Calculated properties

1. MgSe2O5 in Pbcn, In substituting for Se, 1 in 8: DFT (PBEsol) substitutional energy 0.78 eV
2. Ni2InBi(1 0 0) surface in Pmn21, 4.1 Å thin film: vdW-DF-cx DOS within ~0.2 eV of E_F 0.821 states/eV per atom
3. SnGe2SiO8 in Cmm2, point defect Ga_{Ge} (site 1 of 2), 1 of 4 replaced: MACE-MPA-0 (machine-learned potential) substitutional energy 0.25 eV
4. CdZn2S3 in R3, point defect Hg_{Zn} (site 2 of 2), 1 of 8 replaced: SevenNet-0 (machine-learned potential) substitutional energy 1.52 eV
5. Bi4S3Te3 in C2/m, sheet, number of layers: 1: PET-OMAD-S+D3(BJ) (machine-learned potential) cleaving energy 0.59 J m-2
6. 6H-SiC, point defect P_{C} (site 2 of 3), 1 of 24 replaced: DFT (PBE) (remark: doubtful) substitutional energy 2.58 eV
7. CaZn2Sb2(11-20) surface in P-3m1, 8.8 Å thin film: DFT (PBEsol) theoretical energy gap 0.70 eV; vs measured: bulk CaZn2Sb2 (P-3m1): band gap 0.26 eV (polycrystal, thermal gap from the Seebeck maximum)
8. Th2Cu, (101) film, thickness ~9 Å, Ag replacing the outermost Cu atoms: DFT (PBEsol) workfunction 3.47 eV
9. Ba2SrHfTi2O9 in P3m1, neutral point defect Sr_{i}, 30-atom host supercell: WC total spin moment per cell 0.004 μB, largest single-site spin moment (m_max) 0.002 μB
10. ScZnAlO4(11-20) surface in R3m, 4.8 Å thin film: rigid-ion Morse (force field) E_surf 1.76 J m-2
11. TiO2 in P6222: DFT (PBE) total (electronic + ionic) dielectric constant 8.5; vs measured: TiO2 (rutile, P42/mnm): static permittivity 173 (single crystal, along the principal crystal axis)
12. HfZrN2 in P4/mmm, point defect F_{N} (next to 2 Hf and 4 Zr), 1 of 16 replaced: DFT (PBEsol) DOS within ~0.4 eV of E_F 0.316 states/eV per atom
13. SnSi5Ge3C3 in Pm: LAK DOS within ~0.4 eV of E_F 0.061 states/eV per atom
14. CdSiCTe(11-20) surface in R3m, 3.9 Å thin film: DFT (PBEsol) E_surf 0.45 J m-2
15. α-CsPbI3 in Pm-3m: SCAN mean atomic volume 50.1 A^3/atom; vs measured: CsPbI3 (Pnma): volume 44.51 Å³/atom (295 K, diffraction)
16. Cd2SiO4(0 1 0) surface in Pbam, 4.9 Å thin film: DFT-LDA ionization energy 5.06 eV
17. KH2PO3Te in Cm, point defect Ge_{P}, 1 of 4 replaced: DFT (PBEsol) total spin moment per cell 1 μB, largest single-site spin moment (m_max) 0.137 μB
18. NiP2SnSe6 in C2: DFT (PBEsol) magnetization M 0.00 μ_B/atom
19. GeSi2 in Pm, neutral Ge vacancy (site 2 of 4), 24-atom cell: DFT (PBE) mean radial shift ⟨Δr⟩ of the defect's first neighbours (negative if inward) -0.047 Å, maximum host-atom displacement 0.269 Å
20. CuPt-type Ga2AsSb, neutral point defect As_{i}, 28-atom supercell, referenced to the pure elements: r2SCAN meta-GGA (remark: doubtful: it includes the strain energy of another functional's geometry) defect formation energy 2.79 eV
21. CdZn3S2Se2 in P3m1: PBE0@PBE theoretical E_g (direct) 2.366 eV
22. Ag3CuAu2In2 in Pmm2: PW91 DOS within ~0.4 eV of E_F 0.270 states/eV per atom
23. wurtzite BeO(10-10) surface in P63mc, 4.7 Å thin film: DFT-LDA (remark: doubtful: it includes the strain energy of another functional's geometry) E_surf 2.31 J m-2
24. alpha-Ti2O3(0001) surface, 9.3 Å thin film: DFT (PBE) workfunction 3.19 eV; vs measured: Ti2O3 (R-3c): work function 3.9 eV (single crystal, (10-12) face, UHV cleaved)
25. tetragonal LaVO4(1 0 0) surface in I41/amd, 3.8 Å thin film: r2SCAN meta-GGA electron affinity 3.33 eV
26. Zr2Pt2Si3Ge in Pmm2: DFT (PBE) (remark: doubtful: it includes the strain energy of another functional's geometry) formation energy referenced to the Pmma phases of ZrPtSi2 and ZrPtGe2 -1.738 meV/atom
27. Mo5Se7Te3 in Cm: PET-OMAD-S+D3(BJ) (machine-learned potential) Hill-averaged shear modulus G_H 39.55 GPa, VRH Young's modulus 99.78 GPa, VRH Poisson's ratio 0.262
28. Na2TaNbO6 in R-3, (11-20) surface, 11.0 Å film: PW91 ionization energy 6.56 eV
29. cubic SrF2 in Fm-3m, (311) surface, 5.3 Å film: r2SCAN+D3(BJ)-ATM theoretical E_g (direct) 5.580 eV
30. GaN, (10-10) film, with a thickness of about 8 Å: HSE06@PBE theoretical E_g (direct) 2.876 eV
31. GaAl7As4Sb4 in Cm, point defect Sn_{Sb} (site 4 of 4), doped with 25% tin: optB88-vdW theoretical energy gap between occupied and unoccupied states 0.000 eV
32. In2AlAs3 in I-4m2, point defect Si_{Al}, 1 of 5 replaced: DFT-LDA (remark: doubtful: it includes the strain energy of another functional's geometry) substitutional energy 1.75 eV